When SnGe2Si3N8 in Pm (-1.2% biaxial strain in the (010) plane) is calculated with PBE, the energy relative to the unstrained cell is 3.959 meV/atom and the mean in-plane stress, positive in tension is -4.323 GPa. We ran GFN1-xTB (tight binding) on α-Ti in P63/mmc (+0.5% uniaxial strain along [1-100]) and found that its lowest optical phonon at the zone centre (negative if imaginary) is 151.8 cm⁻¹. When Al1 Ga1 O3 in R3c, no. 161 (+1% biaxial strain in the (11-20) plane) is calculated with PBEsol, the volume is 9.2 Å³ per atom. We ran PBEsol on Ta2Nb2VN5 in Imm2 (at 4 GPa) and found that its lattice constant a is 3.037 Å, its lattice constant b is 4.292 Å, its lattice constant c is 15.42 Å, its density is 11.05 g/cm³, its mean distance to the nearest neighbour is 2.116 Å and its shortest distance from V to its first shell of neighbours is 2.010 Å. When ordered SnS₀.₅Se₀.₂₅Te₀.₂₅ in C2/m, no. 12 is calculated with MACE-MPA-0 (machine-learned potential), the shear modulus (Hill average) is 18.76 GPa, the Young's modulus (Hill average) is 49.73 GPa, the Poisson's ratio (Hill average) is 0.325, the longitudinal speed of sound in a polycrystal is 3.595 km/s, the transverse speed of sound in a polycrystal is 1.830 km/s and the elastic Debye temperature is 202.0 K. We ran PBEsol on As3 Ga1 In2 in P3m1, no. 156 and found that its shear modulus (Hill average) is 29.76 GPa, its Young's modulus (Hill average) is 76.38 GPa, its elastic constant C11 is 102.3 GPa, its elastic constant C12 is 38.58 GPa, its elastic constant C13 is 33.03 GPa and its elastic constant C33 is 115.2 GPa. We ran PBE on Bi1 K1 O6 Sn2 in Amm2, no. 38 and found that its hole mass (harmonic mean over directions) is 1.632 m_e. When NbNO (P21/c) is measured, the optical gap is 2.1 eV (at an unstated temperature, on a film). When NbNO in C2/m is calculated with rSCAN, the calculated smallest direct gap is 2.175 eV. When hcp nickel is calculated with r2SCAN (remark: doubtful), the mean Fermi velocity is 2.201 10⁵ m/s. When ordered Ta₀.₅Nb₀.₅Al₅ in P312, no. 149 (+1.5% biaxial strain in the (0001) plane) is calculated with PET-OMAD-S (machine-learned potential), the volume is 16.2 Å³ per atom. When NiS in P4/nmm (at 2 GPa) is calculated with PBE, the density of states within about 0.2 eV of the Fermi level is 1.119 states/eV per atom and the mean Fermi velocity is 3.231 10⁵ m/s. We ran PBEsol on C5 Ge2 Si4 Sn3 in Cm, no. 8 and found that its density of states within about 0.4 eV of the Fermi level is 0.182 states/eV per atom. When ordered CdS₀.₆Se₀.₄ in Cm, no. 8 (+1.5% biaxial strain in the (001) plane) is calculated with r2SCAN, the hole mass (harmonic mean over directions) is 0.302 m_e. When ordered GaTe₀.₅Se₀.₅ in R3m, no. 160 is calculated with PBE+D3(BJ), the bulk modulus is 29 GPa. We ran PBE on B1 Co3 Mo3 in Fd3̄m, no. 227 and found that its lattice constant a is 11.12 Å. When RuSi (ruthenium monosilicide) in P6₃/mmc, no. 194 is calculated with r2SCAN, the density of states within about 0.2 eV of the Fermi level is 0.472 states/eV per atom, the mean Fermi velocity is 2.369 10⁵ m/s and the energy relative to the P213 structure is 250.7 meV/atom.